First-principles data

Li2NbBiO6 in R-3, P substituting for O, 16.7% P by HSE06@PBE → computed maximum bandgap in the neighbourhood of the Fermi energy 1.578 eV, computed HOMO-LUMO gap 1.578 eV, M_tot per cell 1 Bohr magnetons, largest local magnetic moment (spin contribution) 0.280 Bohr magnetons
Cd2ZnTe3 in #119 by GGA-PBEsol → computed maximum bandgap in the neighbourhood of the Fermi energy 0.743 eV, computed HOMO-LUMO gap 0.743 eV
AlGa3P4 in #215 by PBEsol+D3 → computed maximum bandgap in the neighbourhood of the Fermi energy 1.503 eV, computed HOMO-LUMO gap 1.503 eV
cobalt triantimonide in #204 by HSE06 hybrid DFT → computed maximum bandgap in the neighbourhood of the Fermi energy 0.659 eV, computed HOMO-LUMO gap 0.659 eV; vs experiment: band gap = 0.03 eV (skutterudite, ultraviolet photoemission spectroscopy)
MgZn2O3 in I-4m2, neutral Mg-on-Zn antisite, under -2.4% of biaxial strain in the (001) plane, 30-atom cell by r2SCAN meta-GGA → computed maximum bandgap in the neighbourhood of the Fermi energy 2.129 eV, computed HOMO-LUMO gap 2.129 eV; vs experiment: MgZn2O3 (alloy, P63mc): band gap = 3.99 eV (film, optical transmission)
double perovskite strontium nickel molybdate in #87, Mo_Ni^{0} defect, periodic cell with 40 atoms by r2SCAN meta-GGA → computed maximum bandgap in the neighbourhood of the Fermi energy 0.691 eV, computed HOMO-LUMO gap 0.000 eV; vs experiment: Sr2NiMoO6 (I4/m): band gap = 2.1 eV (nanostructure, optical absorption)
La3ScO6 in #38, F_O defect (next to 5 La, 2 O and 1 Sc), dopant: F, 16.7% by DFT-LDA → computed maximum bandgap in the neighbourhood of the Fermi energy 3.073 eV, computed HOMO-LUMO gap 0.000 eV
defect chalcopyrite CdAl2Te4 in #82 by HSE06 hybrid DFT → computed maximum bandgap in the neighbourhood of the Fermi energy 2.557 eV, computed HOMO-LUMO gap 2.557 eV
InAlO3 in #155 by WC → computed maximum bandgap in the neighbourhood of the Fermi energy 2.443 eV, computed HOMO-LUMO gap 2.443 eV
InGaSSe, Te_Se defect in a sheet, 1 of 9 replaced by HSEsol → computed maximum bandgap in the neighbourhood of the Fermi energy 2.012 eV, computed HOMO-LUMO gap 2.012 eV
chalcopyrite lithium indium telluride in #122 by GGA-PBEsol → computed maximum bandgap in the neighbourhood of the Fermi energy 1.458 eV, computed HOMO-LUMO gap 1.458 eV; vs experiment: band gap = 1.5 eV (tetragonal, direct)
galena (lead(II) sulfide) in #225 by HSEsol → computed maximum bandgap in the neighbourhood of the Fermi energy 0.908 eV, computed HOMO-LUMO gap 0.908 eV; vs experiment: band gap = 0.41 eV (direct)
Al2SbAs in P-4m2, S substituting for As, 1 in 8 by vdW-DF-cx → computed maximum bandgap in the neighbourhood of the Fermi energy 0.604 eV, computed HOMO-LUMO gap 0.000 eV
silicon carbide in #119, (001) biaxial strain, ε∥ = +1% by PBEsol+D3(BJ) → computed maximum bandgap in the neighbourhood of the Fermi energy 0.851 eV, computed HOMO-LUMO gap 0.851 eV; vs experiment: unstrained SiC (4H): band gap = 3.2 eV (approximate value)
InGaAl3As5 in #160 by HSEsol → computed maximum bandgap in the neighbourhood of the Fermi energy 1.039 eV, computed HOMO-LUMO gap 1.039 eV
GeSi6 in Cm by GGA-PBEsol (remark: doubtful: it relaxed to a cell whose proportions differ from the given one's by over 8%) → computed maximum bandgap in the neighbourhood of the Fermi energy 0.398 eV, computed HOMO-LUMO gap 0.398 eV